ZnWO4 [P2/c], -0.5% biaxial strain in the (001) plane
functional: PBE
volume: 11.4 A^3/atom
measured: unstrained ZnWO4 (P2/c): volume 11.03 Å³/atom (diffraction)

CuZnH₃ [Pm3̄m, cubic], at a pressure of 6 GPa
functional: PET-OMat-S (machine-learned potential)
volume: 8.1 A^3/atom

CuGa₅Se₈ [F4̄3m, cubic]
functional: optB88-vdW
volume: 22.9 A^3/atom

Ga3NAs2 [P3m1]
functional: PBE
volume: 19.6 A^3/atom

GaAlPSb [P3m1]
functional: PBEsol
volume: 24.5 A^3/atom

LiTi3Se6 [P-3m1], +1.2% biaxial strain in the (0001) plane
functional: PBE+D3(BJ)
volume: 19.7 A^3/atom

dicesium tin hexaiodide double perovskite, -1% equibiaxial strain in (110)
functional: r²SCAN+D3(BJ)-ATM
volume: 44.0 A^3/atom
measured: unstrained Cs2SnI6 (Fm-3m): volume 43.67 Å³/atom (293 K, diffraction)

caesium peroxide (CsO) [Immm, orthorhombic]
functional: PBE
volume: 28.5 A^3/atom
measured: volume 26.11 Å³/atom (diffraction)